Computed values

When CaF2 in P42/mnm (+2.4% biaxial strain in the (001) plane) is calculated with GW (G₀W₀@PBEsol), the calculated smallest direct gap is 10.27 eV. When unstrained CaF2 (Fm-3m) is measured, the smallest direct gap is 12.1 eV (far-UV reflectance).
When MgGe₂O₃ in P4mm, no. 99 is calculated with rev-vdW-DF2, the directional harmonic mean hole mass ⟨1/m_h*⟩⁻¹ is 1.344 mₑ.
We ran PBE+D3(BJ) on W₃MoSe₈ in Imm2, no. 44 (+0.5% biaxial strain in the (001) plane) and found that its maximum first-shell W–neighbour separation r_max is 2.539 Å and its perpendicular strain ε_⊥ along the (001) normal is -0.127 %.
When TlInP₂ in P4/mmm, no. 123 is calculated with MACE-MPA-0 (machine-learned potential), the lowest optical phonon frequency at Γ (imaginary shown as negative) is -114.5 1/cm.
When HfTaNb2Si4 in Pmmm is calculated with GGA-PBE, the ΔE_f is -0.34 eV atom⁻¹.
We ran optB88-vdW on BaPbTi₂O₆ in I4mm, no. 107 (+1.6% biaxial strain in the (001) plane) and found that its calculated smallest direct gap is 2.038 eV.
When Na₂ScBiSb in P4/nmm, no. 129 (at 0.5 GPa) is calculated with PET-OMAD-S (machine-learned potential), the average volume per atom is 29.3 Å^3/atom.
When FeCd13 in C2/m is calculated with GGA-PBEsol, the total magnetic moment per atom is 0.12 Bohr magnetons per atom.
When HfTi₄S₅Se₅ in P3m1, no. 156 is calculated with PBE+D3(BJ), the DOS within ~0.4 eV of E_F is 0.271 states/eV per atom.
When ZrTi₃O₈ in P-4m2, no. 115 (-3.6% biaxial strain in the (110) plane) is calculated with r²SCAN, the average volume per atom is 11.8 Å^3/atom.
We ran GGA-PBEsol on NaMnP in P4/nmm, no. 129 (-1% biaxial strain in the (100) plane) and found that its DOS within ~0.2 eV of E_F is 0.515 states/eV per atom, its spin polarization near the Fermi level is -35.74 %, its highest spin magnetic moment among all atomic sites is 1.297 μ_B, its strain-induced change in total energy is 0.500 meV per atom and its half-trace of the in-plane stress tensor (compression negative) is -0.600 GPa. In the lab, unstrained NaMnP (P4/nmm) shows an ordered moment of 3.63 μB (for Mn, at 15 K, by neutron diffraction).
When YAlN₂ in P-6m2, no. 187 is calculated with r²SCAN (remark: doubtful), the mean electronic dielectric constant ε_∞ is 6.094 and the directionally averaged long-wavelength refractive index is 2.469.